Ti2VSi3 (010) surface (space group Amm2), 3.7 Å thick film
functional: DFT (r2SCAN)
remark: doubtful
total magnetic moment per atom: 0.03 μ_B/atom

plutonium triiodide (space group Cmcm), two-dimensional crystal, 1L
functional: HSE06+D3(BJ)
total magnetic moment per atom: 1.25 μ_B/atom

FePt2Au (space group R-3m)
functional: hybrid DFT (HSE06)
remark: doubtful: the run may have ended in a false, metastable or unconverged electronic or spin state
total magnetic moment per atom: 1.01 μ_B/atom

U2Co3Si (space group P63/mmc)
functional: rVV10
total magnetic moment per atom: 0.14 μ_B/atom

Fe2Co (110) surface (space group I4/mmm), 5.9 Å thick film
functional: HSE12s
remark: doubtful: the cells may be in different spin or electronic states, so their differences needn't come from the stated change
total magnetic moment per atom: 2.73 μ_B/atom

La3CoGa3Ge2 (space group P-62m)
functional: DFT (r2SCAN)
total magnetic moment per atom: 0.05 μ_B/atom

FeCoAl2 (110) surface (space group Fm-3m), 6.0 Å thick film
functional: DFT-PBEsol
total magnetic moment per atom: 0.47 μ_B/atom

CaCoSb2 (101) surface (space group P4/nmm), 7.8 Å thick film
functional: hybrid DFT (HSE06)
total magnetic moment per atom: 0.55 μ_B/atom

V6GaNi (space group Pm-3)
functional: DFT (r2SCAN)
total magnetic moment per atom: 0.36 μ_B/atom

MnGa12 (001) surface (space group Im-3), 7.5 Å thick film
functional: hybrid DFT (HSE06)
total magnetic moment per atom: 0.24 μ_B/atom

Np2Ni2In (100) surface (space group P4/mbm), 7.0 Å thick film
functional: DFT (r2SCAN)
remark: not the ground state
total magnetic moment per atom: 1.57 μ_B/atom

EuZnIn (space group Imm2)
functional: DFT-PBEsol
total magnetic moment per atom: 2.33 μ_B/atom
lab value: EuZnIn (alloy, Imma): saturation moment per atom 2.333 μB (in a saturating field, 5 K, magnetisation)

Fe4CoSi, (101) film, about 11 Å thick (on the ordered crystal's own axes), with Ni for the outermost Fe
functional: DFT (r2SCAN)
total magnetic moment per atom: 1.63 μ_B/atom

TiNb3Co8Al4 (space group Pm-3m)
functional: AM05
total magnetic moment per atom: 0.40 μ_B/atom

neptunyl fluoride (space group R-3m)
functional: HSE06+D3(BJ)
total magnetic moment per atom: 0.20 μ_B/atom

Sc2MnRh3 (space group Cmmm)
functional: DFT-PBEsol
total magnetic moment per atom: 0.73 μ_B/atom

PrRh2Si2 (100) surface (space group I4/mmm), 4.0 Å thick film
functional: DFT-PBEsol
total magnetic moment per atom: 0.49 μ_B/atom

Pb2RuBiO6, (001)-oriented film, roughly 8 angstroms thick, using the ordered phase's crystallographic axes
functional: DFT-PBEsol
remark: not the ground state
total magnetic moment per atom: 0.28 μ_B/atom

Co3NiO8 (space group R-3m), two-dimensional crystal, 2-layer-thick film
functional: hybrid DFT (HSE06)
total magnetic moment per atom: 0.25 μ_B/atom

Ta2NiS4 (space group P-3m1), sheet, 2 layers
functional: r2SCAN+rVV10
remark: doubtful: differences from other cells or methods may come from unequal k-meshes, smearings or other settings
total magnetic moment per atom: 0.18 μ_B/atom

rubidium nickel tribromide (10-10) surface (space group P6_3/mmc), 18.8 Å thick film
functional: optPBE-vdW
remark: not the ground state
total magnetic moment per atom: 0.40 μ_B/atom

Cs2RhF4Cl2 (100) surface (space group I4/mmm), 13.8 Å thick film
functional: DFT (r2SCAN)
total magnetic moment per atom: 0.11 μ_B/atom

Zr2VTe4 (001) surface (space group C2/m), 12.1 Å thick film
functional: DFT (r2SCAN)
total magnetic moment per atom: 0.20 μ_B/atom

HfZrVS6 (space group P312)
functional: rVV10
total magnetic moment per atom: 0.11 μ_B/atom

IrCoGe2 (110) surface (space group P4/mmm), 6.2 Å thick film
functional: DFT (r2SCAN)
total magnetic moment per atom: 0.30 μ_B/atom

Hf8Co4CuRh3 (space group I4/mmm)
functional: DFT-PBEsol
total magnetic moment per atom: 0.09 μ_B/atom

copper niobate (100) surface (space group P-1), 7.3 Å thick film
functional: HLE16
remark: not the ground state
total magnetic moment per atom: 0.11 μ_B/atom

CoNi3Al3 (space group Imm2), (100) surface, 5.3 Å film
functional: r2SCAN+rVV10
total magnetic moment per atom: 0.31 μ_B/atom

FePd2Se2 (space group Ibam)
functional: DFT-PBEsol
total magnetic moment per atom: 0.04 μ_B/atom

Hf2Zr2VSe10 (space group C2/m)
functional: optB88-vdW
total magnetic moment per atom: 0.08 μ_B/atom

Al2Co2Ni2CuAg (space group Cmmm)
functional: HSE03
total magnetic moment per atom: 0.44 μ_B/atom

BaFeRhAs2 (space group I-4m2), (100) surface, 4.0 Å film
functional: PBEsol+SOC
total magnetic moment per atom: 0.50 μ_B/atom